Within PBEsol+DMFT at 600 K, paramagnetic, ZnMnGa4Se8 (P-4) is found to have a highest DMFT-calculated instantaneous local moment along the quantization axis of 4.80 Bohr magnetons, a largest long-lived local moment of the paramagnet along a single axis from dynamical mean-field theory of 4.8 Bohr magnetons and a DMFT band gap in the paramagnetic phase of 1.8 eV.

Within HSE06, marcasite-type RuP2 (Pnnm) is found to have a calculated band gap of 1.1 eV. As measured, it has an optical gap of 0.8 eV (single crystal, 298 K, contains 0.85 wt% Sn from flux, optical absorption edge).

Within PBE, Cs6PdPt2 (P-62m) is found to have a magnetic moment of 0.0 Bohr magnetons per atom.

Sr4Fe3HfO12 (R-3) was studied in r²SCAN+U, where its highest magnetic moment on any atom equals 3.37 Bohr magnetons, its magnetization equals 0.58 T and its magnetic energy difference ΔE = E_other − E_FM (lowest-energy other order) equals 26 meV per magnetic atom.

HfO2 (C2/c) was studied in HSE06, where its calculated direct band gap equals 6.07 eV and its ρ_calc equals 10.15 g/cm³. Experiment gives HfO2 (monoclinic, P21/c) a smallest direct gap of 5.61 eV (powder, 300 K, diffuse reflectance). Experiment gives HfO2 (phase not stated) a density of 10.2 g/cm³.

Rb2PaTaSe6 (Fm-3m) was studied in HSE06, where its calculated direct band gap equals 0.34 eV and its calculated band gap including spin-orbit coupling equals 0.15 eV.

B3AsO6 (C2) was studied in r2SCAN, where its shear modulus equals 39 GPa and its Young's modulus of elasticity equals 96 GPa.

CsLiNb2O6 (P-3) was studied in r²SCAN+rVV10, where its average volume per atom equals 17 Å3/atom.

RbZr3I4Br2 (P-1) was studied in r²SCAN+D3, where its ρ_calc equals 5.12 g/cm³ and its ΔE vs. competing phases equals 45 meV per atom.

Li3CaMnN3 (R-3) was studied in r2SCAN, where its E_form equals -0.8 eV atom⁻¹.

ThCo2As2 (I4/mmm) was studied in r2SCAN, where its ρ_calc equals 9.97 g/cm³, its ΔE vs. competing phases equals 63 meV per atom, its crystal binding energy relative to isolated atoms equals 4.94 eV atom⁻¹ and its N(E_F) equals 0.30 per eV per atom.

Within PBE, Rb3TaSe4 (P-421c) is found to have an average volume per atom of 38 Å3/atom.

Within PBEsol, CaRh6SbAs3 (P-6m2) is found to have a ρ_calc of 9.51 g/cm³ and a N(E_F) of 0.51 per eV per atom.

Within PBEsol+DMFT at 600 K with a fixed double counting, paramagnetic, full-Heusler Co2TiGe (double counting: fixed, kelvin: 600) is found to have a band gap of the paramagnetic state from DMFT of 0.0 eV, a DMFT mass renormalization of 1.9, a γ per formula unit (DMFT) of 25.4 mJ/(mol K²), a largest long-lived local moment of the paramagnet along a single axis from dynamical mean-field theory of 0.5 Bohr magnetons and a highest DMFT-calculated instantaneous local moment along the quantization axis of 1.57 Bohr magnetons.

Within r2SCAN, LaNiSn3 (Pm-3m) is found to have an E_form of -0.2 eV atom⁻¹.

Within r2SCAN, Zr5Ge3 (P63/mcm) is found to have a calculated band gap of 0.0 eV. Measurements on it find a band gap of 0 eV (metallic, no gap).

YPtCd2 (Pnma) was studied in r2SCAN, where its magnetic moment equals 0.0 Bohr magnetons per atom.

Ra2CrTaO6 (Fm-3m) was studied in r²SCAN+U, where its magnetization equals 0.00 T.

Zr3O4Te2 (P4/nmm) was studied in r²SCAN+rVV10, where its calculated band gap equals 0.9 eV.

Within r²SCAN+U, zircon-type YCrO4 is found to have a magnetic moment of 0.2 Bohr magnetons per atom.

SmAgS2 (P-3m1) was studied in vdW-DF-cx, where its E_form equals -1.3 eV atom⁻¹.

BaEuCd2 (Fm-3m) was studied in PBE, where its E_form equals -0.3 eV atom⁻¹.

K2NiF4-type Sr2CoO4 was studied in r2SCAN, where its highest magnetic moment on any atom equals 1.69 Bohr magnetons, its magnetization equals 0.26 T and its modulus of the electron spin polarization P(E_F) equals 66 %.

LiPbF3 (Pm-3m) was studied in HSE06, where its calculated band gap equals 5.3 eV.

rhombohedral CrCl3 (u: 7.1, double counting: following, kelvin: 1200) was studied in PBEsol+DMFT at 1200 K with U = 7.1 eV, paramagnetic, where its band gap of the paramagnetic state from DMFT equals 2.1 eV, its largest long-lived local moment of the paramagnet along a single axis from dynamical mean-field theory equals 3.1 Bohr magnetons and its highest DMFT-calculated instantaneous local moment along the quantization axis equals 3.22 Bohr magnetons. As measured, CrCl3 (R-3) has an optical gap of 1.76 eV (single crystal, low-temperature absorbance).

CuFeO(PO4) (C2/c) was studied in r2SCAN, where its maximum altermagnetic spin splitting equals 0.31 eV, its average altermagnetic (AM) splitting of opposite-spin bands equals 0.069 eV and its energy by which the lowest altermagnetic ordering is favored over its best non-AM competitor equals 17.8 meV per magnetic atom.

TlS (I4/mcm) was studied in PBE, where its calculated direct band gap equals 1.05 eV. Measurements on TlS (α-NaFeO2 type, R-3m) find an optical gap of 1.0 eV (normal conditions, approximate, optical absorption).

AuAlO2 (R-3m) was studied in r²SCANh, where its average volume per atom equals 11 Å3/atom.

Ti2Ta (I4/mmm) was studied in PBE, where its shear modulus equals 26 GPa and its Young's modulus of elasticity equals 73 GPa.

Within r2SCAN, U2SnN2 (I4/mmm) (remark: the magnetic order is undecided) is found to have a highest magnetic moment on any atom of 1.36 Bohr magnetons, a magnetization of 0.36 T, a modulus of the electron spin polarization P(E_F) of 78 % and a magnetic energy difference ΔE = E_other − E_FM (lowest-energy other order) of 1 meV per magnetic atom.

Within r²SCAN+rVV10, LiOsO4 (C2/m) is found to have an E_form of -1.3 eV atom⁻¹.

SrMn2O4 (P2/c) was studied in r²SCAN+U+rVV10, where its average volume per atom equals 13 Å3/atom.